Computed values

Hf₄Se₁₀Zr [C2/m], 2D slab, 1 layer thick by r2SCAN+D3(BJ) => cleavage energy Ecl 0.34 J m-2
Sb2Se2Te [R3m], sheet, 2 layers by r2SCAN+D3(BJ) (remark: doubtful) => electron affinity (EA) 4.13 eV
A15 Ta3Ge [Pm-3n] by r²SCAN => unit cell dimension a 5.147 Å
PbBr2 [P63mc] by HSE03 => calculated lowest direct band-gap energy E_dir 3.133 eV [measured: PbBr2 (Pnma): optical gap 3.93 eV (8 K, two-photon excitation spectroscopy)]
C₂PdRb₂ (11-20) [P-3m1], t_film = 8.0 Å by revPBE => ionization potential (IP) 2.52 eV
NbAl12 [Im-3], Ga substituting for Al, 1 in 24 by PBEsol => density of states within about 0.4 eV of the Fermi energy 0.460 states/eV per atom
SSe₃W₂ [P2/m], 2D slab, 1 layer thick by rev-vdW-DF2 (remark: doubtful) => ionization potential (IP) 5.18 eV
rutile WO2 [P42/mnm], (100) surface, 5.0 Å film by PBE => E_surf 1.70 J m-2
GeO₄Si [Pnc2] by r²SCAN => enthalpy of formation -2.32 eV atom⁻¹
AlGaInN₃ [P2₁] by B3LYP => calculated bandgap energy 3.51 eV
CsCl-type AgLi (110) [Pm-3m], t_film = 11.2 Å by LDA (remark: doubtful: it includes the strain energy of another functional's geometry) => E_surf 0.79 J m-2
InGaP2 [Pmn21], (100) surface, 4.0 Å film by PBEsol+D3(BJ) (remark: doubtful: it includes the strain energy of another functional's geometry) => E_surf 0.87 J m-2
NbTa2Si6 [C222] by r²SCAN => density of states within about 0.4 eV of the Fermi energy 0.289 states/eV per atom
Cs₃RbSe₆ [Cm] by PBEsol => ρ_calc 4.525 g/cc, average distance from each atom to its closest neighbor 2.840 Å, unit cell dimension a 11.56 Å, cell parameter along the b axis 7.641 Å, unit-cell edge length c 7.961 Å, angle between the a and c axes of the conventional cell 90.43 deg
Cu [Fm-3m], (111) surface, 10.3 Å film by PBE+D3 => vacuum work function 4.82 eV [measured: work function 4.9 eV (fcc, (111) face, STM local work function spectroscopy)]
α-H₂Mg (100) [P4₂/mnm], t_film = 15.6 Å by PBEsol => E_surf 0.65 J m-2
O₇Si₂Y₂ [P2₁/m], Ba-on-Y substitution, site fraction 1/8 by r²SCAN => calculated width of the largest electronic gap close to EF 5.106 eV, calculated energy of the lowest unoccupied state relative to the highest occupied state 0.550 eV
Co2FeAl [P4/mmm], Ge substituting for Al, 25% Ge by SCAN => density of states within about 0.4 eV of the Fermi energy 0.266 states/eV per atom, near-EF spin polarization 27.01 %, net μ_spin per cell 21.6 μB, maximum spin magnetic moment on a single atom 3.018 μB
BaIO₂Sc (100) [Cmcm], t_film = 6.0 Å by HSEsol => calculated lowest direct band-gap energy E_dir 3.510 eV
zinc-blende BiGa (110), t_film = 11.2 Å by revPBE (remark: doubtful: it includes the strain energy of another functional's geometry) => E_surf 0.25 J m-2
C₂SiTa [P-4m2], P-on-C substitution, site fraction 1/16 by LDA (remark: doubtful: it includes the strain energy of another functional's geometry) => substitutional energy -0.36 eV
C49-Si₂Ti by PBEsol (remark: doubtful: it includes the strain energy of another functional's geometry) => enthalpy of formation -0.66 eV atom⁻¹ [measured: Si2Ti (Fddd): formation enthalpy -170.9 kJ/mol (powder, high-temperature calorimetry)]
AlGa2PAs2 [Imm2], (100) surface, 8.0 Å film by HSE06@PBE => calculated bandgap energy 1.84 eV
N₃TiZr₂ (001) [I4/mmm], t_film = 13.5 Å by PET-OMAD-S (machine-learned potential) => E_surf 1.17 J m-2
Al2B2N3P [Cm], (010) surface, 6.7 Å film by PET-MAD-S 1.6 (machine-learned potential) => E_surf 1.14 J m-2
CGeSi₂ (010) [Cm], t_film = 8.5 Å by RPBE => ionization potential (IP) 4.73 eV
In3AlP4 [P3m1], (11-20) surface, 8.1 Å film by PBEsol+D3 => electron affinity (EA) 3.60 eV
Sr6SnGeO2 [P4/mmm] by SevenNet-0 (machine-learned potential) => enthalpy of formation -1.49 eV atom⁻¹
Ag₂Bi₂Cl₄STe [Amm2] by LDA (remark: doubtful: it includes the strain energy of another functional's geometry) => mixing enthalpy with respect to Cmcm AgBiSCl₂ and Cmcm AgBiTeCl₂ -3.593 meV atom⁻¹
Bh CoPt by PBEsol => volume 13.1 Å^3/atom [measured: CoPt (P4/mmm): volume 13.34 Å³/atom (diffraction)]
SnF2 [P41212], (001) surface, 19.3 Å film by RPBE => ionization potential (IP) 5.84 eV
quartz (O₂Si) [P3₂21], (0001)-oriented surface, t_film = 5.5 Å by rSCAN => calculated bandgap energy 4.09 eV [measured: bulk O2Si (quartz, P3121): band gap 9.0 eV (approximate)]